With PET-OMat-S (machine-learned potential), we obtain for Ru4GeSi3 [R3] a bulk modulus B of 186 GPa.

Calculations on niobium with DFT-PBEsol yield a bulk modulus B of 181 GPa. As measured, it has a bulk modulus of 171 GPa (bcc).

With TPSS, we obtain for NaCl-type potassium iodide a bulk modulus B of 9 GPa. Experimentally, KI (Fm-3m) has a bulk modulus of 12.7 GPa (4.2 K).

Calculations on TiMoGe [P-62m, #189] with DFT-PBEsol yield a bulk modulus B of 187 GPa.

Calculations on GaBP2 [R3m, #160] with DFT-PBEsol yield a bulk modulus B of 111 GPa.

With DFT (r2SCAN), we obtain for scandium aluminate [R-3, #148] a bulk modulus B of 217 GPa. In the lab, ScAlO3 (GdFeO3-type perovskite, Pnma) shows a bulk modulus of 218 GPa (isothermal, from high-pressure compression).

With PET-OMat-S (machine-learned potential), we obtain for InYAl2N4 [P-42m, #111] a bulk modulus B of 145 GPa.

Calculations on Hf2N2S [P-3m1, #164] with DFT-PBEsol yield a bulk modulus B of 181 GPa.

With PET-OMat-S (machine-learned potential), we obtain for WVO4 [Cmmm] (remark: doubtful: it relaxed to a cell whose proportions differ from the given one's by over 8%) a bulk modulus B of 211 GPa.

With LDA+SOC, we obtain for mercury telluride [P3221, #154] a bulk modulus B of 38 GPa. Measurements on HgTe (zincblende, F-43m) find a bulk modulus of 43 GPa.

Calculations on MnFePt6 [Fm-3m, #225] with DFT-PBE yield a bulk modulus B of 221 GPa.

Calculations on ZrN [Fm-3m] (on the lattice of TiN) with AM05 yield a bulk modulus B of 665 GPa. When unstrained ZrN (cubic rocksalt, Fm-3m) is measured, the bulk modulus is 249 GPa.

With AM05, we obtain for rock-salt hafnium nitride [Fm-3m, #225] a bulk modulus B of 290 GPa. Experiment gives it a bulk modulus of 306 GPa (rock salt, from single-crystal elastic constants).

Calculations on Fe6PdNi [P4/mmm, #123] with EAM (force field) (remark: doubtful: it relaxed to a cell whose proportions differ from the given one's by over 8%) yield a bulk modulus B of 171 GPa.

With DFT-PBE, we obtain for GaBi [P4/mmm] (on the lattice of GaSb) a bulk modulus B of 65 GPa.

Calculations on In3Sb2As [P3m1] with SevenNet-l3i5 (machine-learned potential) yield a bulk modulus B of 40 GPa.

With SevenNet-l3i5 (machine-learned potential), we obtain for RhCoIr2 [C2/m, #12] (remark: not the ground state) a bulk modulus B of 291 GPa.

With SevenNet-l3i5 (machine-learned potential), we obtain for KLaSn2O6 [P4/mmm] a bulk modulus B of 147 GPa.

With SevenNet-0 (machine-learned potential), we obtain for rock-salt NbC [Fm-3m] a bulk modulus B of 295 GPa. As measured, it has a bulk modulus of 300 GPa (ultrasonic).

Calculations on Bi2RuAlO6 [R-3, #148] with MACE-MPA-0 (machine-learned potential) yield a bulk modulus B of 113 GPa.

Calculations on HfZn2Al [P4/mmm, #123] (in the unit cell of HfZn2Ga) with DFT-PBEsol yield a bulk modulus B of 120 GPa.

With SevenNet-l3i5 (machine-learned potential), we obtain for Cu2ZnSiO4 [P-3m1, #164] a bulk modulus B of 152 GPa.

Calculations on In4PAs2Sb [P3m1, #156] with DFT-PBEsol yield a bulk modulus B of 53 GPa.

With DFT-PBE, we obtain for rock-salt TiC [Fm-3m] a bulk modulus B of 252 GPa. In the lab, it shows a bulk modulus of 242 GPa (rock-salt).